DFT results

compound, space group, method, resistivity at 300 K [μΩ cm], observed
HfGe, P63/mmc, DFT-PBEsol, 16.7, "HfGe (Pnma): resistivity 160 μΩ cm (polycrystal, 293 K, four-probe)"